Simulation summary

- Ba5S4Se (C2/m): DFT (r2SCAN) volume per atom 33.8 A^3/atom
- ScGa2 (Cmcm, orthorhombic): hybrid DFT (HSE06) volume per atom 18.5 A^3/atom; vs experiment: ScGa2 (Imma): volume 18.06 Å³/atom (diffraction)
- ordered MgS0.2Se0.8 (I4/mmm, tetragonal), ε_biax = +1.5% in the (001) plane: PET-OMat-S (machine-learned potential) volume per atom 20.7 A^3/atom
- L12 VPt3, [111] axis strained uniaxially by -1%: DFT (PBEsol) volume per atom 14.4 A^3/atom; vs experiment: unstrained VPt3 (Pm-3m): volume 14.59 Å³/atom (diffraction)
- Hf2TaSe3Te3 (P3m1, trigonal), ε_biax = -4.5% in the (0001) plane: r2SCAN+D3(BJ) volume per atom 24.8 A^3/atom
- Sc2Al3Ge (R-3m, rhombohedral): hybrid DFT (HSE06) volume per atom 17.7 A^3/atom
- Y2Cu2Ga (Cmmm, orthorhombic): r2SCAN+rVV10 volume per atom 19.6 A^3/atom
- Au3Ag (Pmm2), at 4.5 GPa: EAM (force field) volume per atom 16.4 A^3/atom
- HgMg3Te3Se (Pm): DFT (r2SCAN) volume per atom 32.3 A^3/atom
- Y3ScGe4 (Cm): AM05 volume per atom 21.3 A^3/atom
- tetragonal yttrium orthoniobate, [001] axis strained uniaxially by -1.5%: DFT (r2SCAN) volume per atom 12.2 A^3/atom; vs experiment: unstrained YNbO4 (C2/c): volume 12.22 Å³/atom (diffraction)
- 4H-zinc(II) sulfide (P63mc, hexagonal): DFT-LDA volume per atom 19.0 A^3/atom; vs experiment: volume 19.81 Å³/atom (4-layer polytype, diffraction)
- magnesium metasilicate (MgSiO3) (C2/m, monoclinic): PET-MAD-S 1.6 (machine-learned potential) volume per atom 10.0 A^3/atom; vs experiment: MgSiO3 (Pbca): volume 10.42 Å³/atom (diffraction)
- Sc2IrAg (Fm-3m, cubic): LAK volume per atom 18.7 A^3/atom
- SrRu2GeP (I4mm): hybrid DFT (HSE06) volume per atom 18.2 A^3/atom
- BaLaNi2Sb2 (P-3m1, trigonal): SevenNet-l3i5 (machine-learned potential) volume per atom 25.8 A^3/atom
- Y4Au3Li (P4/mmm, tetragonal): DFT (PBEsol) volume per atom 22.9 A^3/atom
- SrMg2Sb2 (I4/mmm): SCAN+rVV10 volume per atom 28.9 A^3/atom; vs experiment: SrMg2Sb2 (P-3m1): volume 29.96 Å³/atom (diffraction)
- Hf2Sn (Cmmm, orthorhombic): r2SCAN+rVV10 volume per atom 21.3 A^3/atom
- Hf4Ta4SiGe3 (Amm2): HSE03 volume per atom 18.2 A^3/atom
- InGa2PSb2 (P3m1, trigonal), at p = 2 GPa: r2SCAN+SOC volume per atom 27.0 A^3/atom
- ordered Mg2Ta0.5Nb0.5N3 (Cm, monoclinic), at p = 2.5 GPa: DFT (r2SCAN) volume per atom 12.0 A^3/atom
- LiAgAl2S4 (I-4, tetragonal): r2SCAN+D3(BJ) volume per atom 20.2 A^3/atom
- Nb3AsP2 (Fdd2, orthorhombic): GAM volume per atom 15.5 A^3/atom
- RbK2TeF (P4/mmm, tetragonal): DFT (PBEsol) volume per atom 30.0 A^3/atom
- cubic barium difluoride (Fm-3m, cubic), C2/m before relaxation: DFT (PBEsol) volume per atom 19.2 A^3/atom; vs experiment: volume 19.86 Å³/atom (diffraction)
- LaPdSi (P-6m2), -1.2% uniaxial strain along [1-100]: AM05 volume per atom 21.7 A^3/atom
- chalcopyrite-type zinc tin antimonide, [110] axis strained uniaxially by -2%: SOGGA volume per atom 30.4 A^3/atom
- indium sesquioxide (In2O3) (Pbcn, orthorhombic), [010] axis strained uniaxially by -1.5%: DFT (r2SCAN) volume per atom 12.3 A^3/atom; vs experiment: unstrained In2O3 (R-3c): volume 12.61 Å³/atom (diffraction)
- CaPt3Cu2 (P6/mmm): DFT (r2SCAN) volume per atom 16.9 A^3/atom
- Ta2TiSi3C6 (P3m1, trigonal): DFT (r2SCAN) volume per atom 12.1 A^3/atom
- Bi4O7 (P-1), +2% biaxial strain in the (001) plane: DFT (r2SCAN) volume per atom 16.1 A^3/atom; vs experiment: unstrained Bi4O7 (P-1): volume 15.47 Å³/atom (diffraction)